Computed values

According to PBE, tetragonal CuNiCoMo (I-4m2) has a mean atomic volume of 12.1 A^3/atom.
According to PBE+D3(BJ), monoclinic ZrHf2S4Se2 (Cm) has a mean atomic volume of 22.6 A^3/atom.
At the PET-OMAD-S (machine-learned potential) level, trigonal ordered In0.5Ga0.5Sb (P3m1) shows a mean atomic volume of 31.5 A^3/atom.
According to LDA, FeOCl-type ZrNI has a mean atomic volume of 23.0 A^3/atom.
At the PBE level, normal spinel Al2MgO4 shows a mean atomic volume of 9.8 A^3/atom. Experimentally, it has a volume of 9.45 Å³/atom (diffraction).
At the LDA level, monoclinic ordered PbGe0.5Si0.5O4 (C2/m) shows a mean atomic volume of 10.9 A^3/atom.
At the MACE-MPA-0 (machine-learned potential) level, tetragonal ordered SnCd0.5Zn0.5O2 (P4/mmm) shows a mean atomic volume of 14.7 A^3/atom.
At the SevenNet-0 (machine-learned potential) level, orthorhombic NbVO4 (Cmmm) shows a mean atomic volume of 11.7 A^3/atom.
At the PBEsol level, monoclinic Ta2O5 (C2/m) shows a mean atomic volume of 13.3 A^3/atom. In experiments on Ta2O5 (Pmmm), the volume is 12.73 Å³/atom (diffraction).
According to PBEsol, rhombohedral BaCP2 (R-3m) has a mean atomic volume of 33.5 A^3/atom.
According to PBE, tetragonal Ti2PbBaO6 (I4mm) has a mean atomic volume of 14.2 A^3/atom.
At the PET-OMat-S (machine-learned potential) level, rhombohedral Gd2O3 (R-3c) shows a mean atomic volume of 15.6 A^3/atom. In experiments on Gd2O3 (Ia-3), the volume is 15.70 Å³/atom (diffraction).
According to LDA, monoclinic AlSc2N3 (C2/m) has a mean atomic volume of 10.0 A^3/atom.
At the r2SCAN+rVV10 level, orthorhombic Co4MgCaO8 (Amm2) shows a mean atomic volume of 8.9 A^3/atom.
According to PET-OMat-S (machine-learned potential), monoclinic InSn2SbSe5 (Cm) has a mean atomic volume of 28.7 A^3/atom.
According to LDA, scheelite WSrO4 has a mean atomic volume of 13.9 A^3/atom.
At the PET-OMAD-S (machine-learned potential) level, monoclinic TaAs2 (C2/m) shows a mean atomic volume of 17.7 A^3/atom.
At the r2SCAN level, La3YZr4O14 (R-3m) shows a mean atomic volume of 14.1 A^3/atom.
At the SevenNet-0 (machine-learned potential) level, In2AlGaN4 (Pm) shows a mean atomic volume of 13.4 A^3/atom.
According to PBE+D3(BJ), monoclinic Sb7AsS12 (Pm) has a mean atomic volume of 23.2 A^3/atom.
According to PET-OMat-S (machine-learned potential), orthorhombic FeMo (Cmme) has a mean atomic volume of 13.8 A^3/atom.
At the PET-OMAD-S (machine-learned potential) level, cubic SnSe2 (Fd-3m) shows a mean atomic volume of 26.0 A^3/atom. As measured, SnSe2 (P-3m1) has a volume of 25.64 Å³/atom (diffraction).
At the LAK level, tetragonal CdSr2Si2O7 (P-421m) shows a mean atomic volume of 15.1 A^3/atom.
At the PET-MAD-S 1.6+D3(BJ) (machine-learned potential) level, Sn4S4Te3Se (P3m1) shows a mean atomic volume of 26.9 A^3/atom.
According to SevenNet-0 (machine-learned potential), MnP-type NiSi has a mean atomic volume of 12.2 A^3/atom. Experiment gives it a volume of 12.10 Å³/atom (diffraction).
At the MACE-MPA-0+D3(BJ) (machine-learned potential) level, Sn2S3Se (R-3m) shows a mean atomic volume of 23.5 A^3/atom.
At the PET-MAD-S 1.6 (machine-learned potential) level, cubic ordered Cd0.25Hg0.75Te (P-43m) shows a mean atomic volume of 35.5 A^3/atom.
According to revPBE, cubic W3Ag (Fm-3m) has a mean atomic volume of 16.6 A^3/atom.
At the PBE+D3(BJ) level, SnI2 (P-3m1) shows a mean atomic volume of 40.2 A^3/atom.
According to PBEsol, monoclinic ordered PdCd0.5Hg1.5Al (Pm) has a mean atomic volume of 18.7 A^3/atom.
At the SevenNet-l3i5 (machine-learned potential) level, CdSnHg2Te4 (P4/mmm) shows a mean atomic volume of 30.1 A^3/atom.
According to PBE+D3(BJ), monoclinic ordered Sb2S0.5Se0.5Te2 (Cm) has a mean atomic volume of 29.1 A^3/atom.